Calculated properties

Experimentally, Li2WO4 (R-3) has a volume of 13.61 Å³/atom (diffraction). When phenacite-type lithium tungsten oxide is calculated with RPBE, the atomic volume is 15 Å³ per atom.

In the lab, FePb4S14Sb6 (P21/c) shows a volume of 24.14 Å³/atom (diffraction). We ran r2SCANh on jamesonite (FePb<sub>4</sub>S<sub>14</sub>Sb<sub>6</sub>) and found that its atomic volume is 25 Å³ per atom.

We ran vdW-DF-cx on HfAu<sub>3</sub> intermetallic in Pmmn and found that its atomic volume is 18 Å³ per atom.

When half-Heusler titanium nickel stannide is calculated with r2SCAN0, the calculated E<sub>g</sub> is 1.3 eV.

Experimentally, CaFeSi2O6 (C2/c) has a formation enthalpy of -2.947 eV/atom (hedenbergite, 298 K). We ran r2SCANh on CaFeSi2O6 in C2/c and found that its enthalpy of formation is -2.9 eV per atom.

Measurements on AuSn (P63/mmc) find a volume of 22.35 Å³/atom (diffraction). We ran vdW-DF2 on δ-AuSn in P6<sub>3</sub>/mmc and found that its atomic volume is 28 Å³ per atom.

We ran BEEF-vdW on Bi2Mo3O12 in P21/c (remark: it relaxed far from the starting structure) and found that its enthalpy of formation is -1.8 eV per atom.

Experiment gives SnTe (Fm-3m) a cohesive energy of 568 kJ/mol (heats of formation). We ran diffusion Monte Carlo on NaCl-type tin monotelluride (at the r2SCAN geometry) and found that its cohesive energy per atom is 3.12 eV per atom.

Experimentally, CoPdO2 (R-3m) has a = 2.83, c = 17.745 Å (3R delafossite, powder X-ray diffraction). When delafossite palladium cobalt oxide in R-3m is calculated with optB86b-vdW, the cell length a is 2.834 angstrom and the unit-cell parameter c is 17.782 angstrom.

Experimentally, AsI3 (R-3) has a volume of 40.19 Å³/atom (diffraction). When AsI3 in R-3 is calculated with HSE06 hybrid DFT, the atomic volume is 49 Å³ per atom.

Measurements on CdTe (F-43m) find a zone-centre TO phonon of 140 cm⁻¹ (zincblende, 300 K, FIR reflectivity and Raman). We ran DFT-LDA on zincblende cadmium(II) telluride and found that its ω<sub>TO</sub>(Γ) is 148 cm^-1.

When PbFeO(BO3) in Pnma is calculated with BLYP, the Fe spin magnetic moment m<sub>s</sub> is 3.51 Bohr magnetons.